Simulation summary

In the lab, MgTe (P63mc) shows a volume of 33.00 Å³/atom (diffraction). With AM05, we obtain for MgTe (space group Fm-3m) (started as rocksalt) an average volume per atom of 26 Å³/atom.
Calculations on Bi2IrCoO6 (space group P4mm) with rev-vdW-DF2 yield an average volume per atom of 12 Å³/atom.
With PBE+U, we obtain for Cs3Fe2ZnF9 (space group P63/mmc) an average volume per atom of 17 Å³/atom.
With GFN1-xTB (tight binding), we obtain for InGa2N3 (space group I-4m2) (biaxially strained by +1% in the (001) plane) an average volume per atom of 14 Å³/atom.
Calculations on GdPdPb2 (space group Cmcm) with PBE+U yield an average volume per atom of 26 Å³/atom.
With DFT (PBEsol), we obtain for Zn2SSe (space group P3m1) an average volume per atom of 21 Å³/atom.
Calculations on GeSi3O8 (space group C2) (at 16 GPa) with DFT (r2SCAN) yield an average volume per atom of 10 Å³/atom.
Calculations on HfSi2N4 (space group Pm) with DFT (PBE) yield an average volume per atom of 12 Å³/atom.
Experimentally, unstrained Ge (Fd-3m) has a volume of 22.63 Å³/atom (298 K, diffraction). Calculations on germanium-IV (biaxially strained by -1% in the (111) plane) with PET-OMat-S (machine-learned potential) yield an average volume per atom of 22 Å³/atom.
Calculations on LuGaO3 (space group P63/mmc) with MACE-MPA-0+D3(BJ) (machine-learned potential) yield an average volume per atom of 12 Å³/atom.
Calculations on SrHfI2 (space group P-3m1) with DFT (PBEsol) yield an average volume per atom of 28 Å³/atom.
In experiments on unstrained Ag (P63/mmc), the volume is 18.04 Å³/atom (diffraction). With MACE-MPA-0 (machine-learned potential), we obtain for 4H-silver (space group P63/mmc) (-0.75% uniaxial strain parallel to [1-100]) an average volume per atom of 18 Å³/atom.